EAM (force field) gives L12 Pd3Fe [#221] (at 5 GPa) a cell volume per atom of 14 Å³ per atom.
HSE06 hybrid DFT gives trigonal Mn4WNb [#164] a cell volume per atom of 12 Å³ per atom.
DFT (PBEsol) gives tetragonal AlFe6Ge [#123] a cell volume per atom of 12 Å³ per atom.
Experiment gives Cu2CdSnSe4 (I-42m) a volume of 24.26 Å³/atom (diffraction). GAM predicts that kesterite Cu2CdSnSe4 [I-4] has a cell volume per atom of 27 Å³ per atom.
DFT (PBEsol) gives hexagonal Bi3Se3O [#176] a cell volume per atom of 28 Å³ per atom.
PET-OMat-S (machine-learned potential) predicts that cubic PdRuSb [#216] has a cell volume per atom of 19 Å³ per atom.
MACE-MPA-0+D3(BJ) (machine-learned potential) predicts that monoclinic Ti2ZrBaO7 [#5] has a cell volume per atom of 16 Å³ per atom.
DFT (PBEsol) gives orthorhombic CoV11 [#71] (-2.4% uniaxial strain along [001]) a cell volume per atom of 13 Å³ per atom.
Measurements on C14H8Se2 (Pbca) find a volume of 11.95 Å³/atom (293 K, diffraction). r2SCAN+D3(BJ) gives orthorhombic C14H8Se2 [#61] a cell volume per atom of 11 Å³ per atom.
DFT (PBEsol) predicts that tetragonal Ta8Nb [#139] has a cell volume per atom of 18 Å³ per atom.
SevenNet-0 (machine-learned potential) gives cubic Fe3As [#223] a cell volume per atom of 12 Å³ per atom.
r2SCAN meta-GGA predicts that orthorhombic W3Cu [#71] has a cell volume per atom of 15 Å³ per atom.
DFT (PBEsol) gives cubic BiRhSe [#198] (+2% biaxial strain in the (111) plane) a cell volume per atom of 21 Å³ per atom.
r2SCAN meta-GGA gives monoclinic Fe2ZrYCGe2 [#8] a cell volume per atom of 15 Å³ per atom.
r2SCAN meta-GGA predicts that tetragonal Sc5SiTe4 [#87] (+3% biaxial strain in the (001) plane) has a cell volume per atom of 26 Å³ per atom.
TM gives Sn6CSe2 [C2/m] a cell volume per atom of 23 Å³ per atom.